Calculated properties

[GGA-PBEsol] (100) PbFCl-type SrFBr surface, film thickness 10.5 Å: ionization energy = 5.82 eV
[PW91] (100) Ge2 Pt1 Zr1 surface (Pmn2_1), film thickness 4.1 Å (remark: doubtful: it includes the strain energy of another functional's geometry): surface formation energy = 1.12 J/m2
[GGA-PBE] InGaAlP3 (Imm2), (010) surface, 4.0 Å film: average nearest-neighbor distance = 2.346 Å, extent of the slab's atomic coordinates along the surface normal = 3.304 Å, shortest nearest-neighbor distance = 2.302 Å
[r²SCAN] K1 O4 Re1 (C2/c), neutral interstitial H atom (H_i), calculated in a cell of 24 atoms: cell spin magnetic moment = 1 Bohr magnetons, largest single-site spin moment (m_max) = 0.661 Bohr magnetons
[PBE+D3] Al2 Si2 Sr1 (P-3m1): density of states within about 0.2 eV of the Fermi energy = 0.106 states/eV per atom
[GGA-PBE] (100) Al2 Cu1 surface (C2/m), film thickness 20.1 Å: surface formation energy = 0.84 J/m2
[GGA-PBE] Ge1 Pb1 S3 (P2_1/c), atomically thin sheet, 1L: ionization energy = 5.66 eV
[GGA-PBEsol] willemite-II Si3N4, neutral interstitial H atom (H_i), 28-atom supercell, N-rich conditions: E_f = 2.90 eV
[GGA-PBE] As1 Si1 Ta1 (P4/nmm): unit-cell parameter a = 3.516 Å, cell length c = 7.935 Å, crystallographic density D_x = 9.614 g/cm3, average nearest-neighbor distance = 2.623 Å, shortest nearest-neighbor distance = 2.486 Å [experiment: a = 3.499, c = 7.857 Å (diffraction)]
[optB88-vdW] Br2 Ca2 Cu1 O2, S-for-Br substitution (SBr) in a sheet, 1/8 substitution (remark: doubtful: it includes the strain energy of another functional's geometry): substitution energy = 1.75 eV
[HSE] In2GaAsSb2 (Imm2), (010) surface, 20.2 Å film: E_vac − E_CBM = 4.52 eV
[SevenNet-0 (machine-learned potential)] Ba1 O6 Sb1 Ta1 (P312): volume per atom = 16.3 Å^3/atom
[GGA-PBEsol] Ni3Al4 (C2/m), (001) surface, 9.1 Å film: average nearest-neighbor distance = 2.379 Å, extent of the slab's atomic coordinates along the surface normal = 7.417 Å, shortest nearest-neighbor distance = 2.342 Å
[r²SCAN] N5 Sc3 Y2 (Immm), C-for-N substitution (CN) (next to 4 Sc and 2 Y), 1/15 substitution: substitution energy = 4.26 eV
[GGA-PBEsol] CaZn2P2 (C2/m): theoretical band gap = 0.72 eV
[r²SCAN] C1 Si3 (R-3m), P-for-Si substitution (PSi) (next to 3 C), 4.17% P doping: density of states within about 0.4 eV of the Fermi energy = 0.173 states/eV per atom
[GGA-PBEsol] AgC (P63/mmc): volume per atom = 14.3 Å^3/atom
[GGA-PBE] FeTeSe (Pmn21), (100) surface, 3.8 Å film (remark: doubtful): E_vac − E_F = 4.75 eV
[LDA] (11-20) S1 Se1 Zn2 surface (R3m), film thickness 5.8 Å (remark: doubtful: it includes the strain energy of another functional's geometry): surface formation energy = 0.70 J/m2
[HSE] As2Se3, sheet: ionization energy = 5.62 eV
[PET-OMAD-S (machine-learned potential)] (101) Au1 P1 Zr4 surface (P4/mcc), film thickness 8.3 Å: surface formation energy = 1.60 J/m2
[vdW-DF-cx] double perovskite Sr2CuWO6 (remark: doubtful): heat of formation = -2.61 eV atom⁻¹
[HSE03] (100) Al6 As2 P3 Sb1 surface (C2), film thickness 6.0 Å: theoretical lowest direct band-gap energy E_dir = 0.468 eV
[GGA-PBE] rock-salt ScN (Fm-3m), S substituting for N, 6.25% S: unit-cell parameter a = 4.558 Å, mean dopant–neighbour distance over the 6 closest atoms = 2.426 Å, relative change in mean atomic volume = 3.142 %